Q: What does B3LYP give for RuTe2 (Pa-3) (+2% biaxial strain in the (001) plane) (remark: doubtful: the step to a band edge, which was taken from another method's bands, may not hold here)?
A: The calculated energy gap is 1.4 eV.
In the lab, unstrained RuTe2 (Pa-3) shows a band gap of 0.39 eV (single crystal, optical absorption).

Task: estimate the HSE06@PBE result for vacancy-ordered double perovskite PtRb₂Cl₆ (in the Cs₂PtCl₆ lattice).
Answer: calculated energy gap 3.4 eV

Q: What does DFT-PBEsol give for Zr₄HfS₁₀ (#166)?
A: The calculated energy gap is 0.0 eV.

Q: What does DFT-PBE give for ZnCdCa (#46) (+3% (001) biaxial strain)?
A: The calculated energy gap is 0.0 eV.

Task: estimate the PBE+D3(BJ) result for Mo₂S₃Te (#156).
Answer: calculated energy gap 0.3 eV

Task: estimate the WC result for zinc-blende ZnSe (F-43m).
Answer: calculated energy gap 1.2 eV
Experimentally, it has a band gap of 2.69 eV.

Q: What does DFT-PBE give for Al₃CoTi₂ (#99) (at a pressure of 5 GPa)?
A: The calculated energy gap is 0.0 eV.

Q: What does GW (G0W0@LDA) give for cubic perovskite CsGeI₃?
A: The calculated energy gap is 1.1 eV.
In experiments on CsGeI3 (R3m), the band gap is 1.6 eV.

Task: estimate the DFT-HSE06 result for Rb₂SeCl₃I₃ (#160) (at a pressure of 6 GPa).
Answer: calculated energy gap 1.4 eV

Q: What does WC give for SiSn (#156)?
A: The calculated energy gap is 0.3 eV.

Task: estimate the DFT-PBEsol result for Ag₄SrAsSb (#160) (uniaxial strain ∥ [0001]: -2.4%, transverse dimensions constant).
Answer: calculated energy gap 0.0 eV

Q: What does DFT-PBEsol give for Al₄PAs₂Sb (#25) (in the Ga₄PAs₂Sb lattice)?
A: The calculated energy gap is 0.8 eV.

Q: What does DFT (LDA) give for Li3NbS4 (P-43m) (on the lattice of Li3CrS4)?
A: The calculated energy gap is 2.7 eV.

Task: estimate the DFT-HSE06 result for Zr₂SnBaO₆ (#38).
Answer: calculated energy gap 4.3 eV

Task: estimate the WC result for L21 SnMgNi₂.
Answer: calculated energy gap 0.0 eV

Task: estimate the DFT-PBE result for Co₅Fe₆V (#65) (under +4.5% shear between [100] and [010]) (remark: doubtful).
Answer: calculated energy gap 0.0 eV

Q: What does DFT-PBE give for Fe₂BaP₂ (#139) (-2% (100) biaxial strain)?
A: The calculated energy gap is 0.0 eV.

Q: What does DFT (LDA) give for NbTiTe₄ (#187) (at a pressure of 4 GPa)?
A: The calculated energy gap is 0.0 eV.

Q: What does DFT-PBEsol give for TiSb (#216)?
A: The calculated energy gap is 0.0 eV.

Q: What does LDA (VWN) give for NiCo₂Si₃ (#164)?
A: The calculated energy gap is 0.0 eV.

Q: What does PBEsol+SOC give for LaB6 (Pm-3m)?
A: The calculated energy gap is 0.0 eV.

Task: estimate the HSE03 result for MnSe₂ (#205) (+3% (001) biaxial strain) (remark: not the ground state).
Answer: calculated energy gap 0.0 eV

Task: estimate the DFT-HSE06 result for rock-salt CsBr (Fm-3m) (-1.5% biaxial strain in the (001) plane).
Answer: calculated energy gap 5.5 eV
Experimentally, unstrained CsBr (Pm-3m) has a band gap of 7.3 eV.

Task: estimate the DFT (LDA) result for Al₃InO₆ (#8).
Answer: calculated energy gap 3.1 eV